{"compound": "cubic perovskite cesium zinc trifluoride", "method": "DFT-r2SCAN", "static relative permittivity": 9.6}
{"compound": "Cd2AsCl", "space_group": "P3m1", "method": "PET-OMat-S (machine-learned potential)", "ΔE_f [eV/atom]": -0.46}
{"compound": "Mo2S3Se", "space_group": "P-6m2, hexagonal", "system": "P-6m2 order with 15% unlike pairs", "method": "DFT-r2SCAN", "calculated bandgap [eV]": 0.87, "experimental value": "Mo2S3Se (alloy, P63/mmc): optical gap = 1.79 eV (1 layer, photoluminescence)"}
{"compound": "CoFe2Pt", "space_group": "Pmmm, orthorhombic", "system": "on the lattice of Fe2PtPd", "method": "PW91", "magnetic moment [μB/atom]": 1.89}
{"compound": "CdHg4InSr2", "space_group": "R-3m, rhombohedral", "method": "vdW-DF-cx", "near-Fermi-level density of states (DOS, window half-width ≈ 0.2 eV) [states/eV per atom]": 0.392}
{"compound": "anatase-type stannic oxide", "space_group": "I41/amd, tetragonal", "system": "-3% biaxial strain in the (100) plane", "method": "HSE06@PBE", "calculated direct gap E_g,dir [eV]": 4.126, "experimental value": "unstrained SnO2 (P42/mnm): band gap = 3.64 eV"}
{"compound": "CoFe2Pd", "space_group": "P4/mmm, tetragonal", "system": "-2.4% uniaxial strain along [001]", "method": "EAM (force field)", "cell volume per atom [Å^3/atom]": 12.3}
{"compound": "La2O6ScTi", "space_group": "P4/mmm, tetragonal", "method": "DFT-PBEsol", "near-Fermi-level density of states (DOS, window half-width ≈ 0.2 eV) [states/eV per atom]": 0.371}
{"compound": "Cr2MnO5", "space_group": "Cmcm, orthorhombic", "method": "PBE+U", "largest atomic spin magnetic moment [Bohr magnetons]": 3.540}
{"compound": "Al3As2Sb", "space_group": "I-4m2, tetragonal", "method": "SevenNet-l3i5 (machine-learned potential)", "remark": "without LO-TO splitting", "maximum zone-center phonon frequency (no LO-TO splitting) [cm-1]": 354}
{"compound": "AsLi2Na", "space_group": "Fm-3m, cubic", "method": "PET-OMAD-S+D3(BJ) (machine-learned potential)", "G_VRH [GPa]": 32.31, "polycrystalline Young's modulus (Hill) [GPa]": 76.42, "elastic stiffness constant C11 [GPa]": 70.55, "elastic stiffness constant C12 [GPa]": 24.94, "elastic stiffness constant C44 [GPa]": 40.81, "Poisson's ratio (Voigt–Reuss–Hill average)": 0.183}
{"compound": "TaNb5N6", "space_group": "Cm", "method": "PET-MAD-S 1.6 (machine-learned potential)", "cell volume per atom [Å^3/atom]": 10.9}
{"compound": "CoFeNiPd", "space_group": "Pmmm, orthorhombic", "system": "on the lattice of FePtPdNi", "method": "DFT-PBEsol", "calculated bandgap [eV]": 0.00}
{"compound": "wurtzite lithium chloride", "system": "at 3 GPa", "method": "HSE06@PBE", "calculated direct gap E_g,dir [eV]": 7.518, "experimental value": "LiCl (rock-salt, Fm-3m) at ambient pressure: band gap = 9.5 eV (approximate)"}
{"compound": "aluminum nitride", "method": "DFT-PBE", "cell volume per atom [Å^3/atom]": 10.6, "experimental value": "volume = 10.43 Å³/atom (diffraction)"}
{"compound": "Ca3FeN3", "space_group": "P63/m, hexagonal", "method": "SCAN", "magnetic moment [μB/atom]": 0.00}
{"compound": "ilmenite-type LiNbO3", "space_group": "R-3", "system": "-2.25% biaxial strain in the (0001) plane", "method": "DFT-PBEsol", "energy relative to the unstrained structure [meV atom⁻¹]": 12.24, "⟨σ_∥⟩ (tension positive) [GPa]": -7.673}
{"compound": "BiPt2", "space_group": "P4/nmm, tetragonal", "system": "+1% biaxial strain in the (100) plane", "method": "AM05", "calculated bandgap [eV]": 0.00}
{"compound": "PbSiTa2", "space_group": "Pmn21, orthorhombic", "method": "DFT-PBEsol", "remark": "doubtful: it includes the strain energy of another functional's geometry", "ΔE_f [eV/atom]": 0.33}
{"compound": "Al2AsSb", "space_group": "P-4m2, tetragonal", "method": "DFT-PBEsol", "elastic stiffness constant C13 [GPa]": 46.39, "elastic stiffness constant C33 [GPa]": 91.84, "elastic stiffness constant C44 [GPa]": 42.20, "Poisson's ratio (Voigt–Reuss–Hill average)": 0.272, "calculated Vickers hardness (empirical relation) [GPa]": 5.010, "longitudinal sound velocity v_l (polycrystalline) [km s⁻¹]": 5.145}
{"compound": "Co2PSbZr2", "space_group": "R3m, rhombohedral", "system": "at 3 GPa", "method": "DFT-PBE", "lattice parameter a [Å]": 4.143, "lattice constant c [Å]": 20.43, "mass per unit volume [g/cm^3]": 7.433, "avg. NN distance r_NN [Å]": 2.450, "shortest bond length from Sb to its first coordination sphere [Å]": 2.576, "maximum first-shell bond length around antimony [Å]": 2.611}
{"compound": "NaRbSe", "space_group": "F-43m, cubic", "method": "DFT-r2SCAN", "m_e* [m_e]": 0.30}
{"compound": "SeTeW", "system": "ultrathin sheet, -0.5% biaxial strain in its plane", "method": "DFT (LDA)", "remark": "doubtful", "electron affinity (EA) [eV]": 4.12}
{"compound": "O3PbTa", "space_group": "Pm-3m, cubic", "system": "at 20 GPa", "method": "CHGNet 0.3.0 (machine-learned potential)", "longitudinal sound velocity v_l (polycrystalline) [km s⁻¹]": 4.846, "v_t (polycrystal) [km s⁻¹]": 1.796, "Debye temperature from elastic constants [K]": 262.1}
{"compound": "zinc-blende indium(III) nitride", "system": "-1% biaxial strain in the (001) plane", "method": "DFT-PBEsol", "mass per unit volume [g/cm^3]": 6.977, "avg. NN distance r_NN [Å]": 2.152, "shortest bond length from In to its first coordination sphere [Å]": 2.152, "maximum first-shell bond length around indium [Å]": 2.152, "out-of-plane strain normal to (001) [%]": 1.336, "experimental value": "unstrained InN (cubic, F-43m): density = 6.97 g/cm³ (X-ray)"}
{"compound": "Cu4VO4", "space_group": "P-1", "method": "PBE+U", "lattice parameter a [Å]": 5.648, "cell length b [Å]": 5.835, "lattice constant c [Å]": 8.311}
{"compound": "As2Ga2InSb", "space_group": "P3m1, trigonal", "system": "+2.4% uniaxial strain along [1-100], other dimensions held", "method": "MACE-MPA-0 (machine-learned potential)", "energy relative to the unstrained structure [meV atom⁻¹]": 3.622, "uniaxial tensile stress (negative in compression) [GPa]": 1.725}
{"compound": "Ag3Co3Sn2", "space_group": "Pmm2, orthorhombic", "method": "PET-OMat-S (machine-learned potential)", "ΔE_f [eV/atom]": 0.23}
{"compound": "ZnLu2S4", "space_group": "Fd-3m", "method": "PET-OMAD-S (machine-learned potential)", "longitudinal sound velocity v_l (polycrystalline) [km s⁻¹]": 4.273, "v_t (polycrystal) [km s⁻¹]": 2.071, "Debye temperature from elastic constants [K]": 248.2}
{"compound": "wurtzite indium(III) antimonide", "system": "+0.8% biaxial strain in the (0001) plane", "method": "DFT-PBE", "lattice parameter a [Å]": 4.719, "lattice constant c [Å]": 7.670, "mass per unit volume [g/cm^3]": 5.312, "avg. NN distance r_NN [Å]": 2.884, "shortest bond length from In to its first coordination sphere [Å]": 2.884, "maximum first-shell bond length around indium [Å]": 2.886, "experimental value": "InSb (P63mc): a = 4.571, c = 7.522 Å (nanostructure, X-ray diffraction); unstrained InSb (cubic, F-43m): density = 5.78 g/cm³"}
{"compound": "Cu2O", "space_group": "Pn-3m", "system": "+1.5% uniaxial strain along [001], other dimensions held", "method": "rigid-ion Morse (force field)", "remark": "without LO-TO splitting", "maximum zone-center phonon frequency (no LO-TO splitting) [cm-1]": 680, "experimental value": "unstrained Cu2O (cuprite, Pn-3m): highest zone-centre phonon = 605 cm⁻¹ (single crystal, infrared reflectance with Kramers-Kronig transformation)"}
{"compound": "Fe2HfO6Sr", "space_group": "R32, rhombohedral", "method": "DFT-r2SCAN", "largest atomic spin magnetic moment [Bohr magnetons]": 4.135}